Computed values

[r²SCAN] ordered CsBa₀.₅Sr₀.₅TeF (space group P4mm), under 3 GPa pressure: theoretical band gap = 1.39 eV
[r2SCAN+rVV10] ordered VS₀.₅Se₁.₅ (space group Pmn2₁), (001) in-plane biaxial strain of +1.5% (remark: doubtful: the average over energy may be far from the value at the Fermi level itself, and can even change the other way): density of states within about 0.4 eV of the Fermi level = 0.498 states/eV per atom
[PBEsol] ZnSe (space group Fm-3m), at 8 GPa: volume = 16.9 Å³ per atom [expt.: ZnSe (F-43m) at ambient pressure: volume 22.55 Å³/atom (diffraction)]
[MACE-MPA-0 (machine-learned potential)] Ga₂SiO₅ (space group Pnma): lowest optical phonon at the zone centre (negative if imaginary) = 84.68 cm⁻¹
[PET-OMAD-S (machine-learned potential)] RbAlAsH (space group P6₃mc): shear modulus (Hill average) = 22.53 GPa, Young's modulus (Hill average) = 55.65 GPa, elastic constant C11 = 74.55 GPa, elastic constant C12 = 29.66 GPa, elastic constant C13 = 16.29 GPa, elastic constant C33 = 51.20 GPa
[HSE06] ordered Mg₀.₅Zn₀.₅PbTe₂ (space group Pmm2), cell parameters taken from MgCd₂ZnTe₄: mean distance to the nearest neighbour = 2.725 Å, mean distance from the Pb site to its 4 nearest neighbours = 3.016 Å
[r²SCAN] Nb₂WVSe₈ (space group Cmmm): volume = 22.7 Å³ per atom
[SevenNet-l3i5 (machine-learned potential)] ZrNi2Sn (space group P63/mmc): elastic constant C44 = 35.11 GPa, Poisson's ratio (Hill average) = 0.385, longitudinal speed of sound in a polycrystal = 4.548 km/s, transverse speed of sound in a polycrystal = 1.971 km/s, elastic Debye temperature = 261.5 K [expt.: ZrNi2Sn (Fm-3m): Debye temperature 318 K (calorimetric, low-temperature specific heat)]
[vdW-DF3-opt2] Pd₃SeS₃Te₂ (space group P3m1), cell parameters taken from Pt₃SeS₃Te₂: density of states within about 0.2 eV of the Fermi level = 0.456 states/eV per atom
[LDA] titanium(IV) selenide (TiSe₂) (space group P4₂/mnm): formation energy = -1.03 eV per atom
[PBEsol] Zn3SnS4 (space group Pm-3m): volume = 17.7 Å³ per atom
[PET-OMat-S (machine-learned potential)] Rh₄Ru (space group R-3m): formation energy = 0.01 eV per atom
[SevenNet-l3i5 (machine-learned potential)] Sr₂Mg₂ZnAu₃Al₄ (space group Cm): shear modulus (Hill average) = 16.04 GPa, Young's modulus (Hill average) = 43.80 GPa, Poisson's ratio (Hill average) = 0.365, longitudinal speed of sound in a polycrystal = 3.483 km/s, transverse speed of sound in a polycrystal = 1.606 km/s, elastic Debye temperature = 192.3 K
[HSE06] LaAlTiO₅ (space group C2/c): theoretical band gap = 5.27 eV
[HSE06] La₄AsPTe₂ (space group Pmm2), -3% (001) biaxial strain, out-of-plane dimension fixed: theoretical band gap = 0.00 eV
[HSE06] Te₂SeSO₈ (space group Cm), uniaxial strain ε = +0.5% along [010]: theoretical smallest direct gap = 4.280 eV
[HSE06] VOCl, sheet, +1.2% biaxial strain in its plane: theoretical band gap = 2.51 eV
[GW (G0W0 from r2SCAN)] orthorhombic molybdenum(VI) fluoride, +1.5% strain along the [001] axis, no transverse cell relaxation: theoretical band gap = 7.64 eV
[PBEsol] BaSrCdP₂ (space group Cmc2₁): volume = 27.6 Å³ per atom
[HSE06] ordered GaP₀.₂₅As₀.₂₅Sb₀.₅ (space group Amm2), under 1.5 GPa pressure: onset of strong absorption (10 per μm) = 2.231 eV, reflectance at 589 nm = 34.59 %, refractive index at 589 nm = 3.825, extinction coefficient at 589 nm = 0.329, refractive index at 193 nm = 1.450, extinction coefficient at 193 nm = 2.748
[r2SCAN+rVV10] Ni2VTaO6 (space group R3) (remark: doubtful): mean electron effective mass = 7.99 electron masses
[HSE06] YPS (Y₂Si₂O₇) (space group P2₁/m), (001) in-plane biaxial strain of +2%: theoretical band gap = 6.97 eV
[TASK] Ga₂Al₂B₃Sb₇ (space group R3m): theoretical band gap = 0.00 eV
[PBEsol+U] MnSnF6 (space group P-1): mean electron effective mass = 0.65 electron masses
[r2SCAN+rVV10] Ba3FeTa2O9 (space group P-3m1), -1.5% biaxial strain in the (0001) plane: largest spin moment on one atom = 3.678 μB, energy relative to the unstrained cell = 6.297 meV/atom, mean in-plane stress, positive in tension = -5.124 GPa
[evGW0@PBEsol] Al4CO4 (space group Cmc21), -1% biaxial strain in the (001) plane: theoretical smallest direct gap = 6.227 eV
[r²SCAN] NbVO₄ (space group Pmn2₁) (remark: without LO-TO splitting): highest zone-center phonon frequency = 762 cm⁻¹
[HSE06] KNaLiAg3P2 (space group R3m): theoretical smallest direct gap = 1.136 eV, median energy of the optical transitions = 3.254 eV
[PBEsol] Ti₃Ir (space group Fm-3m) (remark: not the ground state): bulk modulus = 179 GPa
[r²SCAN] palmierite-type Ba₃Nb₂O₈, (0001) in-plane biaxial strain of -1%: hole mass (harmonic mean over directions) = 2.114 m_e, energy relative to the unstrained cell = 1.407 meV/atom, mean in-plane stress, positive in tension = -1.044 GPa
[HSE06] dimagnesium silicate (Mg₂SiO₄) (space group P-3m1): theoretical band gap = 6.67 eV [expt.: Mg2SiO4 (forsterite, Pnma): band gap 7.8 eV]
[r²SCAN] Rh₄CoAl₅ (space group P4/mmm): density of states within about 0.2 eV of the Fermi level = 0.225 states/eV per atom, spin polarisation near the Fermi level = 17.67 %, shear modulus (Hill average) = 119.8 GPa, Young's modulus (Hill average) = 301.0 GPa, elastic constant C11 = 352.7 GPa, elastic constant C12 = 135.8 GPa